{"compound": "BaCuAs", "space_group": "P6₃/mmc, hexagonal", "method": "r2SCAN+rVV10", "volume [Å³/atom]": 24.7}
{"compound": "RbF3", "space_group": "Pnnm", "method": "r2SCAN+rVV10", "volume [Å³/atom]": 18.5}
{"compound": "Cu₂NiSn", "space_group": "F4̄3m, cubic", "method": "r2SCAN+rVV10", "volume [Å³/atom]": 13.3, "observed": "Cu2NiSn (Fm-3m): volume 13.26 Å³/atom (diffraction)"}
{"compound": "CuPdTe₃", "space_group": "R3m, rhombohedral", "method": "optB86b-vdW", "volume [Å³/atom]": 25.0}
{"compound": "Tl2ICl", "space_group": "Fm-3m", "method": "r2SCAN+rVV10", "volume [Å³/atom]": 32.2}
{"compound": "K₄H₃(OH)", "space_group": "R3m, rhombohedral", "method": "rev-vdW-DF2", "volume [Å³/atom]": 19.9}
{"compound": "LiTiIr₂", "space_group": "P4/mmm, tetragonal", "method": "DFT (r2SCAN)", "volume [Å³/atom]": 13.4}
{"compound": "AuAsSe", "space_group": "Pca2₁, orthorhombic", "method": "r2SCAN+D4", "volume [Å³/atom]": 23.4}